Simulation summary

Calculations on Sn2Ge2Se3Te in Pm (+3% uniaxial strain along [010]) with r²SCAN+rVV10 yield a volume of 27.1 Å³/atom.
Calculations on monoclinic AuCu in C2/m, #12 with DFT-r2SCAN yield a density of states within about 0.4 eV of the Fermi level of 0.282 states/eV per atom.
With DFT-r2SCAN, we obtain for hexagonal In<sub>2</sub>O in P6<sub>3</sub>mc, #186 (on the lattice of Sc2O) a lowest optical phonon at the zone centre (negative if imaginary) of 46.56 cm⁻¹.
Calculations on cubic MgZnGa<sub>4</sub>O<sub>8</sub> in F-43m, #216 with DFT-PBEsol yield a shear modulus (Hill average) of 79.43 GPa, a Young's modulus (Hill average) of 207.9 GPa, a highest zone-centre vibration of the computed cell of 681.4 cm⁻¹, an energy of mixing from ZnGa2O4 and MgGa2O4 in the Fd-3m structure of -1.654 meV/atom, a Poisson's ratio (Hill average) of 0.309 and a longitudinal speed of sound in a polycrystal of 7.133 km/s.
With PET-OMat-S (machine-learned potential), we obtain for Cs2CaZn2Se3S in Cm a lowest optical phonon at the zone centre (negative if imaginary) of 43.10 cm⁻¹.
Calculations on CeAg2In Heusler compound with PBEsol+D3 yield a net moment of 0.15 μB/atom.
Calculations on rhombohedral Nb<sub>2</sub>GaC in R3m, #160 with PET-OMat-S (machine-learned potential) yield a volume of 14.7 Å³/atom.
Calculations on rhombohedral Ce<sub>2</sub>TeH<sub>4</sub> in R-3m, #166 with MACE-MPA-0 (machine-learned potential) yield a bulk modulus of 58 GPa.
With DFT-HSE06, we obtain for Ag4CuAl5 in P4/mmm (remark: doubtful: it includes the strain energy of another functional's geometry) an energy of formation of -0.02 eV/atom.
With DFT-r2SCAN, we obtain for hexagonal ZnTe in P6<sub>3</sub>mc, #186 (+2.4% biaxial strain in the (10-10) plane) a lattice constant c of 7.271 Å, a density of 5.434 g/cm³, a mean distance to the nearest neighbour of 2.654 Å, a shortest distance from Zn to its first shell of neighbours of 2.654 Å, a longest distance from Zn to its first shell of neighbours of 2.698 Å and a strain normal to the (10-10) plane of -1.634 %. In the lab, unstrained ZnTe (F-43m) shows a density of 5.72 g/cm³. In the lab, unstrained ZnTe (wurtzite, P63mc) shows a = 4.31, c = 7.09 Å (298 K).
With rMGGAC, we obtain for Al2Se5 in I4/m (+2% uniaxial strain along [100]) a theoretical band gap of 2.17 eV.
With BEEF-vdW, we obtain for orthorhombic KTaO<sub>3</sub> in Cmmm, #65 an energy relative to the Pm-3m structure of 26.15 meV/atom.
With rev-vdW-DF2, we obtain for γ-InSe in R3m a lowest optical phonon at the zone centre (negative if imaginary) of 37.14 cm⁻¹, a mean lattice thermal conductivity at 300 K of 6.685 W/(m K), a lattice thermal conductivity across the c axis at 300 K of 9.322 W/(m K), a lattice thermal conductivity along the c axis at 300 K of 1.411 W/(m K) and a mean lattice thermal conductivity at 300 K with a single isotope of each element of 6.807 W/(m K). In experiments on InSe (R3m), the thermal conductivity is 10.42 W/(m K) (γ, in the basal plane), the thermal conductivity is 8.5 W/(m K) (in the basal plane, 295 K, beam-offset time-domain thermoreflectance) and the thermal conductivity is 0.76 W/(m K) (along c, 295 K, time-domain thermoreflectance).
With DFT-r2SCAN, we obtain for orthorhombic BaSrGa<sub>4</sub>S<sub>4</sub>Se<sub>4</sub> in C222, #21 (at 4 GPa) a theoretical band gap of 2.55 eV.
With ωB97X, we obtain for trigonal Mg<sub>2</sub>Al<sub>2</sub>Te<sub>4</sub>Se in P-3m1, #164 (-1% uniaxial strain along [1-100]) a theoretical band gap of 5.66 eV.
Calculations on monoclinic BeCdZn<sub>2</sub>S<sub>4</sub> in Cm, #8 with PET-MAD-S 1.6 (machine-learned potential) yield an energy of formation of -0.98 eV/atom.
Calculations on MgZnHg2S4 in I-42m with DFT-r2SCAN yield a hole mass (harmonic mean over directions) of 0.339 m_e.
With mBEEF, we obtain for hexagonal BaCuGe in P-6m2, #187 an energy of formation of -0.41 eV/atom.
Calculations on LaTlSSe in P-6m2 with DFT-PBEsol yield a hole mass (harmonic mean over directions) of 0.382 m_e, a shear modulus (Hill average) of 19.50 GPa, a Young's modulus (Hill average) of 50.79 GPa, an elastic constant C11 of 69.95 GPa and an elastic constant C12 of 31.32 GPa.
Calculations on tetragonal Ag<sub>2</sub>CdI<sub>4</sub> in P-42m, #111 with DD-RSH-CAM yield a theoretical smallest direct gap of 3.866 eV.
Calculations on orthorhombic TiNbCu<sub>4</sub>Al<sub>2</sub> in Pmm2, #25 with DFT-PBEsol yield a bulk modulus of 148 GPa.
With DFT-PBEsol, we obtain for hexagonal Na<sub>2</sub>Cs in P6<sub>3</sub>/mmc, #194 a bulk modulus of 5 GPa.
Calculations on tetragonal TaAu<sub>3</sub> in I4/mmm, #139 with DFT (LDA) yield a volume of 16.7 Å³/atom.
With DFT-r2SCAN, we obtain for cubic HfOs<sub>4</sub>Pt in F-43m, #216 (remark: without LO-TO splitting) a top optical phonon of 257 cm-1.
Calculations on trigonal Ga<sub>3</sub>Al<sub>3</sub>P<sub>4</sub>As<sub>2</sub> in P3m1, #156 with DFT-HSE06 yield a mean electron mass of 0.34 m_e.
With SevenNet-l3i5 (machine-learned potential), we obtain for Hg3Al3Sb3SO2 in Cm a bulk modulus of 40 GPa.
Calculations on tetragonal ZrV<sub>3</sub>P<sub>2</sub> in I4mm, #107 with DFT-HSE06 yield a lowest optical phonon at the zone centre (negative if imaginary) of 127.2 cm⁻¹.
Calculations on tetragonal Sr<sub>4</sub>PtAu in P4/mmm, #123 with DFT-r2SCAN yield an energy of formation of -0.63 eV/atom.
With DFT-HSE06, we obtain for orthorhombic Zr<sub>2</sub>NiSb in Amm2, #38 a lowest optical phonon at the zone centre (negative if imaginary) of 74.79 cm⁻¹.
Calculations on cubic Ge<sub>5</sub>Si<sub>3</sub> in P-43m, #215 with DFT-PBEsol yield an energy of formation of 0.01 eV/atom.
With mBJ, we obtain for trigonal B<sub>2</sub>NP in P3m1, #156 (+3% biaxial strain in the (11-20) plane, other dimensions held) a theoretical smallest direct gap of 1.359 eV.
Calculations on rhombohedral CuCd<sub>2</sub>Zn<sub>3</sub>O<sub>6</sub> in R3, #146 with PET-OMat-S (machine-learned potential) yield a bulk modulus of 106 GPa.